Computed values

At the hybrid DFT (HSE06) level, Ni2In3Bi (Fmm2, orthorhombic) shows a lowest optical phonon at the zone centre (negative if imaginary) of 77.13 cm⁻¹.

According to HSE06+D3(BJ), Zr3S2SeTe3 (R3) (remark: doubtful) has a calculated smallest direct gap of 0.924 eV.

At the vdW-DF3-opt2 level, ScSiSe3 (R-3, rhombohedral) (biaxial ε∥ = +4.5%, (0001) plane) shows a calculated smallest direct gap of 1.421 eV.

At the SG4 level, Pb2Cd2SSe3 (R3m, rhombohedral) shows a formation energy of -0.37 eV/atom.

At the DFT (r2SCAN) level, LaY5Sc2O12 (P1, triclinic) shows a calculated smallest direct gap of 5.013 eV.

According to rev-vdW-DF2, InBiSSe2 (P3m1) has a volume of 26.5 Å³/atom.

At the DFT (r2SCAN) level, Tl4CdHgSi2Te8 (P-42m, tetragonal) (remark: doubtful) shows an extinction coefficient at 589 nm of 0.672.

According to DFT (r2SCAN), Ti4ZnRh (P4/nmm) (+0.75% uniaxial strain along [110]) has a density of states within about 0.4 eV of the Fermi level of 0.649 states/eV per atom, an energy relative to the unstrained cell of 0.295 meV/atom and a uniaxial stress, positive in tension of 1.212 GPa.

At the HSE06+D3 level, C14H14Cl2N2O4Pt (C2/c, monoclinic) (at 4.5 GPa) shows a volume of 9.0 Å³/atom. Experiment gives C14H14Cl2N2O4Pt (C2/c) at ambient pressure a volume of 10.99 Å³/atom (150 K, diffraction).

According to DFT (PBEsol), RuPt2CoGe2 (P-6m2, hexagonal) has a volume of 13.7 Å³/atom.

At the hybrid DFT (HSE06) level, Ti3Ga5 (Pmmm, orthorhombic) shows a calculated band gap of 0.00 eV.

According to DFT (PBEsol), YSn2N3 (I4/mmm) has a volume of 14.2 Å³/atom.

According to HSE06+D3, tetragonal CHN (I4mm) (at 1.5 GPa) has a volume of 11.8 Å³/atom.

According to SevenNet-0 (machine-learned potential), ScHfTaO6 (P-31c, trigonal) has a lowest optical phonon at the zone centre (negative if imaginary) of 47.98 cm⁻¹.

According to AK13, Mg2SnSiN4 (Aem2, orthorhombic) has an electron effective mass of 0.35 m_e.

At the r2SCAN+D3(BJ)-ATM level, CuAgIrBr6 (R3, rhombohedral) (remark: doubtful: the smearing may have much effect on the result) shows a magnetic moment of 0.11 μB/atom.